Calculated properties

BLYP run on cubic AlInNiPd (F4̄3m) finished: volume per atom = 16.1 Å³/atom
r2SCAN+SOC run on monoclinic AcNa₂S₄Y (P2/m) finished: volume per atom = 25.1 Å³/atom
MACE-MPA-0 (machine-learned potential) run on trigonal ordered Hf₁.₅Zr₀.₅CS (P3m1) (remark: without LO-TO splitting) finished: top zone-centre optical mode = 471 cm-1
PBEsol+D3(BJ) run on monoclinic ClCs₂F₃KRb (Pm) finished: volume per atom = 25.6 Å³/atom
r2SCAN+D4 run on tetragonal BeCaN₄Si₂ (I4̄) finished: static dielectric constant ε0 = 19.9
LDA run on tetragonal silicon ditelluride (I4̄2d) (remark: doubtful: it relaxed to a cell whose proportions differ from the given one's by over 8%) finished: enthalpy of formation = 0.01 eV/atom
PET-OMat-S (machine-learned potential) run on trigonal C₃MoSi₂ (P3m1) finished: second-order elastic constant C44 = 74.51 GPa, polycrystalline Poisson's ratio ν (Hill average) = 0.300, longitudinal sound velocity vl (polycrystalline) = 8.474 km/s, speed of sound (shear waves, polycrystal) = 4.526 km/s, elastic Debye temperature θD = 672.0 K
r2SCAN run on triclinic ordered Cu₂SnSTe₁.₅Se₀.₅ (P1) finished: avg. distance from Te to its 4 NNs = 2.624 angstrom
r2SCAN run on rhombohedral NiPt (R3̄m), (112̄0) plane strained biaxially by +1%, remaining dimensions unchanged finished: magnetic moment = 0.57 μB per atom [experiment: unstrained Ni0.5Pt0.5 (alloy, Fm-3m): saturation moment per atom 0.22 μB (average moment per atom)]
EAM (force field) run on tetragonal Mo₇Ta (I4/mmm) (remark: without LO-TO splitting) finished: top zone-centre optical mode = 273 cm-1
r2SCAN run on tetragonal AlCaMgPt₂ (I4̄m2) finished: D(E) averaged from about 0.2 eV below to about 0.2 eV above EF = 0.377 states/eV per atom, ħω_p (directional average) = 5.621 eV, Drude plasma frequency for light polarized in the basal plane = 5.334 eV, unscreened plasma frequency along c = 6.155 eV, mean ρ0 × λ over crystal directions = 13.20 10⁻¹⁶ Ω m², in-plane ρλ product = 14.27 10⁻¹⁶ Ω m²
r2SCAN run on CdZn5S4Se2 (P3m1) (remark: without LO-TO splitting) finished: top zone-centre optical mode = 340 cm-1
PET-OMat-S (machine-learned potential) run on Sr4IrRu (P4/mmm) finished: volume per atom = 32.1 Å³/atom
vdW-DF-cx run on Na2GeSeTe (P21/m) (remark: doubtful: it includes the strain energy of another functional's geometry) finished: enthalpy of formation = -0.70 eV/atom
PBEsol+D3(BJ) run on hexagonal CaGeZn (P6₃mc), external pressure of 0.5 GPa finished: volume per atom = 18.9 Å³/atom
HSE06+D3(BJ) run on tetragonal INSn (P4/nmm) finished: volume per atom = 21.7 Å³/atom
r2SCAN+rVV10 run on tetragonal NbTa₅ (P4/mmm) finished: volume per atom = 17.9 Å³/atom
HSE06 run on orthorhombic CdK₂Te₂ (Ibam) finished: computed smallest direct gap = 2.665 eV
optB88-vdW run on cubic CuSiZn (F4̄3m), in the AuCuSi lattice finished: D(E) averaged from about 0.2 eV below to about 0.2 eV above EF = 0.318 states/eV per atom, Fermi-surface average of vF = 10.27 10⁵ m/s
LDA (VWN) run on tetragonal AlNi₂Pd (P4/mmm), external pressure of 2.5 GPa finished: magnetic moment = 0.12 μB per atom
PBEsol run on cubic AlFeNiTa (F4̄3m) finished: enthalpy of formation = -0.39 eV/atom
rMS-RPBEl run on tetragonal ordered Ga₀.₅Al₀.₅N (P4/mmm), (100) in-plane biaxial strain of +2% finished: elastic strain energy = 10.22 meV per atom, average in-plane stress (σxx + σyy)/2 (tensile > 0) = 11.11 GPa
PET-OMAD-S (machine-learned potential) run on cubic ordered Mg₀.₇₅Zn₀.₂₅Se (P4̄3m) finished: K0 = 49 GPa
HSE06 run on L12 HfPt3 (Pm-3m), -0.75% biaxial strain in the (001) plane finished: computed energy gap = 0.00 eV